DFT results

At the HSE06+D3(BJ) level, C$_{14}$H$_{16}$Cl$_2$N$_2$O$_6$ (#2) (-2.4% biaxial strain parallel to (100)) shows a theoretical smallest valence-to-conduction band gap at the same k-point of 2.538 eV and a hole conductivity effective mass (directional harmonic mean) of 4.327 m₀. At the DFT-r2SCAN level, GaSb$_2$Se (#12) (starting from the C2/m structure) shows an E$_f$ of -0.26 eV per atom. According to DFT-r2SCAN, the titanium chromium carbide Ti$_2$Cr$_2$C$_3$ (#12) has a V/N of 10.5 Å3/atom. At the PET-OMat-S (machine-learned potential) level, Hf2RuAl3 (P63/mmc) shows a K$_0$ of 137 GPa. According to DFT-r2SCAN, Co$_3$PtCu$_4$ intermetallic (#10) (biaxially strained by +1.6% in the (001) plane, cell otherwise fixed) has a mean nearest-neighbour (NN) spacing of 2.511 Å, a shortest Pt nearest-neighbour distance of 2.598 Å and a longest center-to-vertex distance in the Pt coordination polyhedron of 2.684 Å. According to DFT-PBEsol, CdPd$_2$Ag intermetallic (#225) has a density of states within about 0.2 eV of the Fermi energy of 0.247 states/eV per atom and a mean Fermi speed of 8.339 10⁵ m/s. According to rVV10, C$_4$H$_5$Br$_3$O$_3$ (#2) (at 6 GPa) has a theoretical smallest valence-to-conduction band gap at the same k-point of 2.842 eV. At the r²SCAN+SOC level, LaPtPb2Si (I4mm) shows a density of states within about 0.2 eV of the Fermi energy of 0.303 states/eV per atom. According to vdW-DF2, FrAg3S2 (P-3m1) (remark: doubtful: it relaxed to a cell whose proportions differ from the given one's by over 8%) has an elastic constant C$_{13}$ of 9.33 GPa, an elastic constant C$_{33}$ of 9.89 GPa, an elastic constant C$_{44}$ of 8.55 GPa, a Poisson's ratio ν$_H$ in the Hill approximation of 0.296, a polycrystalline longitudinal sound velocity of 1.940 km s⁻¹ and a polycrystalline transverse sound velocity of 1.044 km s⁻¹. At the r²SCAN+rVV10 level, the scandium bismuth sulfide ScBi$_2$S$_4$ (#166) shows an E$_f$ of -0.94 eV per atom. At the DFT-r2SCAN level, the cobalt iridium germanide CoIr$_2$Ge$_4$ (#12) shows an E$_f$ of -0.21 eV per atom. At the HSE06+D3(BJ) level, TiPt$_2$SSe$_5$ (#156) (+2% biaxial strain parallel to (0001)) shows a theoretical band-gap energy of 0.00 eV. At the DFT-PBEsol level, the gallium aluminum antimonide Ga$_2$Al$_5$Sb$_7$ (#160) (+1% biaxial strain parallel to (0001)) shows a V/N of 29.6 Å3/atom. At the GLLB-SC level, Zn$_2$PN$_3$ (#36) (under uniaxial strain of +1.2% in the [100] direction) shows a theoretical band-gap energy of 4.17 eV. In the lab, unstrained Zn2PN3 (Cmc21) shows a band gap of 3.8 eV (powder, 295 K, diffuse reflectance). At the OFR2 level, AlB3Sb4 (R3m) shows a density of states within about 0.2 eV of the Fermi energy of 0.099 states/eV per atom. According to MACE-MPA-0 (machine-learned potential), Nb$_2$AlGa intermetallic (#15) has a relative energy E$_{rel}$ (reference: P2/c ordering) of 2.960 meV per atom. At the DFT (LDA) level, MoPd3Si5 (P3m1) (remark: doubtful: it includes the strain energy of another functional's geometry) shows an E$_f$ of -0.17 eV per atom. At the DFT-PBEsol level, Ba4Zn2PNAs2 (Pm) (-0.5% biaxial strain in the (001) plane) shows a m$_e$* of 0.31 m₀. At the DFT-PBEsol level, V5B6 (Cmmm) (+2.4% biaxial strain in the (001) plane) shows a V/N of 8.8 Å3/atom. At the DFT-r2SCAN level, Ba4Mg4AlGa3 (I4mm) (+1.5% uniaxial strain along [110], other dimensions held) shows a mean nearest-neighbour (NN) spacing of 3.109 Å, a shortest Mg nearest-neighbour distance of 2.851 Å and a longest center-to-vertex distance in the Mg coordination polyhedron of 2.935 Å. At the DFT-r2SCAN level, Pb$_8$S$_5$Se$_3$ (#8) (Cm configuration, 50% heteroatomic pairs) shows a ΔE relative to the Cm ordered structure (42% unlike pairs) of 0.214 meV per atom. According to DFT-r2SCAN, La$_2$Se$_2$HF (#187) has an elastic constant C$_{13}$ of 42.50 GPa, an elastic constant C$_{33}$ of 121.2 GPa, an elastic constant C$_{44}$ of 48.27 GPa, a Poisson's ratio ν$_H$ in the Hill approximation of 0.250, a polycrystalline longitudinal sound velocity of 4.847 km s⁻¹ and a polycrystalline transverse sound velocity of 2.797 km s⁻¹. According to HSE06+BSE, Xe (xenon) (#194) (-2.4% biaxial strain parallel to (0001)) has an E$_b$ (lowest direct exciton) of 1.425 eV, a lowest optically allowed excitonic transition energy of 5.935 eV and a refractive index at 589 nm including excitonic effects of 1.594. In the lab, unstrained Xe (solid, Fm-3m) shows an exciton binding energy of 1 eV (Γ(3/2) exciton series, VUV absorption exciton series) and a refractive index of 1.49 (at 488 nm, 60 K). At the N12 level, Fe$_7$Co intermetallic (#139) shows a theoretical band-gap energy of 0.00 eV. According to DFT-r2SCAN, Y$_2$S$_2$Se (#71) (with the lattice vectors of Bi$_2$S$_2$Se) has a Voigt–Reuss–Hill shear modulus of 25.84 GPa, a Young's modulus E in the Hill approximation of 63.15 GPa, a Poisson's ratio ν$_H$ in the Hill approximation of 0.222, a polycrystalline longitudinal sound velocity of 4.520 km s⁻¹, a polycrystalline transverse sound velocity of 2.702 km s⁻¹ and an elastic-constant Debye temperature T$_D$ of 286.1 K. According to SevenNet-0+D3(BJ) (machine-learned potential), C$_4$H$_{10}$F$_4$GeS$_2$ (#14) (at 4.5 GPa) (remark: without LO-TO splitting) has a top zone-centre optical mode of 3175 1/cm. According to SOGGA, Ti3InN (Pm-3m) (+2% biaxial strain in the (001) plane) has a V/N of 14.4 Å3/atom. At the GW (G0W0 from PBE) level, the potassium mercury fluoride KHgF$_3$ (#221) shows a theoretical band-gap energy of 2.49 eV. At the PET-OMAD-S (machine-learned potential) level, RhPd$_8$ intermetallic (#139) (+2.25% biaxial strain parallel to (001)) shows a V/N of 14.6 Å3/atom. At the DFT-HSE06 level, CuAgTlAlS4 (I-4) shows a theoretical smallest valence-to-conduction band gap at the same k-point of 1.306 eV and a hole conductivity effective mass (directional harmonic mean) of 0.538 m₀. At the mBJ level, Sc$_2$Se$_2$Te (#71) (+0.5% biaxial strain parallel to (001)) shows a m$_e$* of 0.78 m₀. At the DFT (LDA) level, Ni$_4$Pd$_3$ intermetallic (#139) shows a theoretical band-gap energy of 0.00 eV.